Computed values

Crystal  Space group  System  Functional  Remark  WF [eV]  lab value
ordered WSe1.5S0.5  -  As_S in a sheet, doped with 25% arsenic  LDA  doubtful  5.39  -
orthorhombic Ta2WSi6(001) slab  C222, no. 21  film 6.5 angstroms in thickness  PBEsol  -  4.14  -
orthorhombic WNbO4(010) slab  Cmmm, no. 65  film 3.5 angstroms in thickness  PBE  -  5.07  -
MgFe2O3  -  (001) film, about 13 Å thick  PBEsol  -  3.39  -
trigonal vanadium(IV) sulfide  P-3m1, no. 164  nanosheet, 2 ML  LDA  -  5.78  -
tetragonal ordered Ta0.5Nb0.5C(110) slab  P4/mmm, no. 123  film 6.7 angstroms in thickness  r2SCAN  -  3.40  -
trigonal SnSeTe(11-20) slab  P3m1, no. 156  film 10.3 angstroms in thickness  PBEsol  -  4.83  -
palladium(111) slab  -  film 9.1 angstroms in thickness  PBEsol  -  5.43  work function = 5.67 eV ((111) face, from a review of measurements)
orthorhombic TiNiSi(010) slab  Pnma, no. 62  film 5.4 angstroms in thickness  r2SCAN  -  4.58  -
corundum-type V2O3  R-3c  (0001) surface, 7.2 Å film  PBE  -  3.27  V2O3 (R-3c): work function = 4.9 eV (average for clean surface)
trigonal GeC5(11-20) slab  P3m1, no. 156  film 6.9 angstroms in thickness  LDA  -  5.01  -
PtSeTe  P3m1  sheet, 4 layers  LDA  doubtful  4.53  -
B20 nickel monosilicide(001) slab  -  film 8.9 angstroms in thickness  r²SCAN+rVV10  -  4.87  NiSi (Pnma): work function = 4.84 eV (approximate value)
orthorhombic BaSrCuO3(010) slab  Imm2, no. 44  film 4.0 angstroms in thickness  PBE  -  2.80  -
GeO2  -  (001) film, about 7 Å thick, with Sn for the outermost Ge  PBE  doubtful  5.72  -
NaAlGe  P4/nmm  (100) surface, 8.4 Å film  PBE  -  3.25  -
monoclinic ordered Hf0.5Zr0.5Se1.5Te0.5  Pm, no. 6  nanosheet, layer count 1  LDA  -  5.13  -
CoAg  -  (11-20) film, about 8 Å thick  PBE  -  4.21  -
monoclinic cobalt monogermanide(100) slab  C2/m, no. 12  film 17.1 angstroms in thickness  PBEsol  -  4.57  -
rock-salt ScN  Fm-3m  (001) surface, 8.9 Å film  PBEsol  -  3.55  -
orthorhombic NbPSe(100) slab  Immm, no. 71  film 6.9 angstroms in thickness  r2SCAN  -  4.87  -
SrSc2HfGe2  I4mm  (100) surface, 8.5 Å film  PBE  -  2.60  -
GeSb2Se2Te2  -  P_Te (site 1 of 2) in a sheet, site fraction 1/8  LDA  doubtful  5.89  -
Pt2Mo-type VNi2(010) slab  -  film 8.8 angstroms in thickness  LDA  -  4.50  -
ordered W0.6Mo0.4  -  (100) slab, t_film ≈ 13 Å, surface ∥ parent {211}_cubic, outermost W → Ru  r²SCAN+rVV10  -  4.66  -
orthorhombic ordered Zr0.5Ti0.5Si(010) slab  Pmc21, no. 26  film 15.4 angstroms in thickness  PW91  -  3.76  -
ordered Hf0.5Ti0.5Te2  -  neutral Vac_Te (next to 2 Hf and 1 Ti) in a sheet, 36-atom simulation cell  r²SCAN+D3(BJ)  -  4.72  -
Ac  Fm-3m  (110) surface, 9.8 Å film  r2SCAN  -  2.71  -
lutetium monosulfide  -  (001) slab, thickness ~11 Å, Zr replacing the outermost Lu atoms  PBE  -  3.21  -
orthorhombic ScVSi2(010) slab  Pmc21, no. 26  film 5.0 angstroms in thickness  PBEsol  -  3.78  -
HfTi5N6  C2/m  (100) surface, 4.5 Å film  PBEsol  -  3.37  -
millerite (nickel sulphide)  -  (11-20) facet, film 4.7 angstroms in thickness  optB86b-vdW  -  5.29  -